DFT results

Task: estimate the DFT-LDA result for HfSnSe3Te [P3m1].
Answer: formation energy from the elements -0.71 eV atom⁻¹

Q: What does PBE+rVV10L give for a (10-10) slab of carborundum [P63/mmc] (7.4 Å film) (remark: doubtful: it includes the strain energy of another functional's geometry)?
A: The surface energy σ is 3.31 J/m2.
Experimentally, SiC (phase not stated) has a mean surface energy of 2.8 J/m² (ceramic).

Q: What does GGA-PBEsol give for Li2AgSn [F-43m]?
A: The near-Fermi-level density of states (DOS, window half-width ≈ 0.2 eV) is 0.275 states/eV per atom and the Fermi velocity averaged over the Fermi surface is 9.827 10⁵ m/s.

Task: estimate the GGA-PBE result for a (11-20) slab of ZnHg2S2Se [P3m1] (8.3 Å film).
Answer: electron affinity 4.66 eV

Task: estimate the GGA-PBE result for CdZnGe2O6 [R3].
Answer: formation energy from the elements -1.48 eV atom⁻¹

Task: estimate the HSE06@PBE result for a (11-20) film of CdZnO2 (about 8 Å thick (on the ordered crystal's own axes), with Hg for the outermost Cd).
Answer: electron affinity 5.02 eV

Task: estimate the GGA-PBEsol result for Ru3Ag [P4/mmm].
Answer: bulk elastic modulus 250 GPa

Task: estimate the PET-OMat-S (machine-learned potential) result for a (0001) slab of hexagonal tungsten silicide [P6422] (4.4 Å film).
Answer: surface energy σ 1.91 J/m2

Q: What does GGA-PBEsol give for orthorhombic monostrontium ruthenate?
A: The V/N is 11.8 Å³ per atom.
When SrRuO3 (Pnma) is measured, the volume is 12.08 Å³/atom (diffraction).

Task: estimate the GGA-PBE result for Li2CdZnP2 [R3m].
Answer: theoretical Eg^dir 0.885 eV

Task: estimate the HSE06@PBE result for ilmenite-type zinc metagermanate [R-3].
Answer: theoretical Eg 3.86 eV

Q: What does GGA-PBEsol give for CSi5 [C2/m]?
A: The near-Fermi-level density of states (DOS, window half-width ≈ 0.4 eV) is 0.094 states/eV per atom.

Task: estimate the MACE-MPA-0 (machine-learned potential) result for a neutral B_i center in Ti3CN2 [P-3m1] (24-atom cell, from the pure elements).
Answer: formation enthalpy 2.71 eV

Q: What does DFT-LDA give for Pt3SSe5 [Cm]?
A: The near-Fermi-level density of states (DOS, window half-width ≈ 0.2 eV) is 0.226 states/eV per atom.

Task: estimate the GGA-PBEsol result for a (010) slab of MgCoF4 [Cmmm] (13.2 Å film).
Answer: magnetization M 0.50 μB per atom

Task: estimate the GGA-PBEsol result for ZnHfO2F2 [Cm].
Answer: effective mass of electrons 0.49 mₑ

Q: What does GGA-PBEsol give for Hg2STe [P3m1]?
A: The V/N is 29.9 Å³ per atom.

Task: estimate the WC result for a (110) slab of TiVCN [P4/mmm] (10.4 Å film) (remark: doubtful: it includes the strain energy of another functional's geometry).
Answer: surface energy σ 1.58 J/m2

Task: estimate the GGA-PBE result for HfMoP2 [Imm2].
Answer: formation energy from the elements -0.94 eV atom⁻¹

Task: estimate the GGA-PBEsol result for MnP-type platinum monogermanide [Pnma].
Answer: near-Fermi-level density of states (DOS, window half-width ≈ 0.2 eV) 0.247 states/eV per atom

Task: estimate the PBEsol+D3(BJ) result for the (0001) surface of CaMg2Bi2 [P-3m1] (15.2 Å film).
Answer: ionisation energy 3.81 eV

Task: estimate the r2SCAN meta-GGA result for Ti7Nb3Si6 [P-62m].
Answer: near-Fermi-level density of states (DOS, window half-width ≈ 0.4 eV) 0.793 states/eV per atom

Task: estimate the r2SCAN meta-GGA result for Ti2CN [P-1].
Answer: near-Fermi-level density of states (DOS, window half-width ≈ 0.4 eV) 0.298 states/eV per atom

Task: estimate the SevenNet-0 (machine-learned potential) result for SiAs2O7 [P63/m].
Answer: V/N 13.4 Å³ per atom

Q: What does PBE+D3 give for a (110) slab of MgZnO2 [P4/mmm] (6.4 Å film) (remark: doubtful: it includes the strain energy of another functional's geometry)?
A: The surface energy σ is 1.16 J/m2.

Q: What does GGA-PBEsol give for a (11-20) slab of LiSbTe2 [R-3m] (4.3 Å film)?
A: The average distance from each atom to its closest neighbor is 2.740 angstrom, the distance between the top and bottom atomic planes of the slab is 2.114 angstrom and the min. internuclear distance is 2.727 angstrom.

Q: What does GGA-PBEsol give for a (100) slab of tetragonal diplatinum silicide (9.8 Å film)?
A: The average distance from each atom to its closest neighbor is 2.437 angstrom, the distance between the top and bottom atomic planes of the slab is 7.998 angstrom and the min. internuclear distance is 2.405 angstrom.

Q: What does r2SCAN meta-GGA give for a neutral K vacancy in KFeSe2 [C2] (32-atom cell)?
A: The mean radial shift ⟨Δr⟩ of the defect's first neighbours (negative if inward) is 0.054 angstrom and the maximum host-atom displacement Δr_max is 0.201 angstrom.

Q: What does AM05 give for In4SeS3 [Pm-3m] (remark: doubtful: it includes the strain energy of another functional's geometry)?
A: The mixing energy relative to InSe and InS in the Fm-3m structure is 7.525 meV/atom.

Q: What does GGA-PBE give for ScInN2 [C2/m]?
A: The V/N is 12.2 Å³ per atom.

Q: What does r2SCAN+rVV10 give for the (010) surface of GaAlO3 [Cc] (11.2 Å film)?
A: The theoretical Eg^dir is 3.688 eV.
Experiment gives GaAlO3 (alloy, R-3c) a band gap of 6.45 eV (film, XPS energy-loss onset).

Task: estimate the optB88-vdW result for a neutral Ti vacancy in TiTaNbC3 [P2/m] (24-atom cell).
Answer: near-Fermi-level density of states (DOS, window half-width ≈ 0.4 eV) 0.281 states/eV per atom